Sc3RuCu2 in P4/mmm
functional: DFT-HSE06
remark: doubtful: it includes the strain energy of another functional's geometry
formation energy: -0.5 eV/atom

cubic NbCaO3
functional: r2SCAN-L
density of states within about 0.2 eV of the Fermi level: 0.251 states/eV per atom

CrAgTe4 in P2/m
functional: DFT (LDA)
remark: not the ground state
theoretical band gap: 0.0 eV

YRhNi2 in C2/m
functional: DFT-HSE06
remark: doubtful: it relaxed to a cell whose proportions differ from the given one's by over 8%
volume: 15 Å³/atom

hexagonal SrMgAl4 intermetallic in P6/mmm, -1% uniaxial deformation along [11-20]
functional: vdW-DF-cx
remark: doubtful: the k-mesh, or the interpolation on it, may be too coarse
energy relative to the unstrained cell: -0.306 meV/atom
uniaxial stress, positive in tension: 0.274 GPa

Cu3AsO2Se2 in C2
functional: r2SCAN+D3(BJ)-ATM
density of states within about 0.2 eV of the Fermi level: 0.578 states/eV per atom

tetragonal Ta2WMo intermetallic in P4/mmm
functional: DFT-PBEsol
resistivity at 300 K: 5 μΩ cm

rhombohedral Zn5Mg2STe6 in R3m
functional: r2SCANh
theoretical smallest direct gap: 1.506 eV

monoclinic SrBa3AsSe2I in Pm
functional: PET-OMat-S+D3(BJ) (machine-learned potential)
formation energy: -1.8 eV/atom

trigonal ZnCdSeTe in P3m1, -3% equibiaxial strain in (0001)
functional: DFT-HSE06
lattice constant a: 4.201 Å
lattice constant c: 14.57 Å
density: 5.731 g/cm³
mean distance to the nearest neighbour: 2.575 Å
shortest distance from Se to its first shell of neighbours: 2.462 Å
longest distance from Se to its first shell of neighbours: 2.626 Å

tetragonal Mo2LaSi2C in P4/mmm, +1.6% uniaxial deformation along [110]
functional: PET-OMAD-S (machine-learned potential)
volume: 16 Å³/atom

tetragonal lithium cadmium gallium sulfide (LiCd2GaS4) in I-42m, +1.5% equibiaxial strain in (001)
functional: DFT-r2SCAN
remark: without LO-TO splitting
highest zone-center phonon: 339 cm-1

orthorhombic indium gallium aluminum antimonide (InGa2AlSb4) in Amm2
functional: DFT-r2SCAN
volume: 31 Å³/atom

tetragonal titanium sulfide (TiS) in I41md
functional: B3PW91
volume: 15 Å³/atom
measured: TiS (R-3m): volume 14.86 Å³/atom (diffraction)

orthorhombic WNbAsP in Imm2
functional: PET-OMat-S (machine-learned potential)
shear modulus (Hill average): 90.12 GPa
Young's modulus (Hill average): 233.1 GPa
Poisson's ratio (Hill average): 0.293
longitudinal speed of sound in a polycrystal: 5.614 km/s
transverse speed of sound in a polycrystal: 3.037 km/s
elastic Debye temperature: 398.3 K

tetragonal strontium oxide (SrO2) in P42/mnm
functional: MACE-MPA-0 (machine-learned potential)
energy relative to the C2/c structure: 68.89 meV/atom